First-principles data

Hg2SeTe [P3m1]
functional: DFT (PBEsol)
frequency of the lowest Γ-point optical mode (negative values denote imaginary frequencies): 15.27 cm^-1

Ga2AlB2P5 [Cm]
functional: r2SCAN meta-GGA
mean radius of the first coordination shell around the phosphorus site: 2.172 angstrom

In1 Pd5 [R32, #155]
functional: PBEsol+DMFT
highest long-lived on-site d-electron moment in the paramagnetic (PM) phase: 0.040 μB
largest unscreened (instantaneous) d-shell local moment: 0.688 μB
quasiparticle mass renormalisation: 1.090

F2 K1 Na1 [R-3m, #166]
functional: HSE06 hybrid DFT
volumetric mass density: 2.637 g cm⁻³
avg. NN distance r_NN: 2.458 angstrom
cell length a: 3.525 angstrom
lattice constant c: 17.57 angstrom
average distance from the Na site to its 6 nearest neighbors: 2.404 angstrom

Nb2 O8 W1 [Cm, #8]
functional: MACE-MPA-0 (machine-learned potential)
G_Hill: 61.65 GPa
polycrystalline Young's modulus (Hill): 163.3 GPa
ν_VRH: 0.324
speed of sound (longitudinal, polycrystalline): 6.794 km/s
transverse acoustic velocity v_T in polycrystalline form: 3.464 km/s
θ_D from the mean sound velocity: 472.6 K

Ag1 Bi2 In2 Pd1 [F222, #22]
functional: r2SCAN meta-GGA
density of states within about 0.2 eV of the Fermi energy: 0.408 states/eV per atom

Ca1 K1 O4 Rb1 Sn1 [P2/m, #10]
functional: mBEEF
enthalpy of formation: -2.12 eV per atom

PdSe2 [Pa-3], at 16 GPa
functional: SG4
calculated E_g: 0.00 eV
experiment: PdSe2 (layered pentagonal, Pbca) at ambient pressure: band gap = 0.49 eV (300 K, photoconductor spectral response)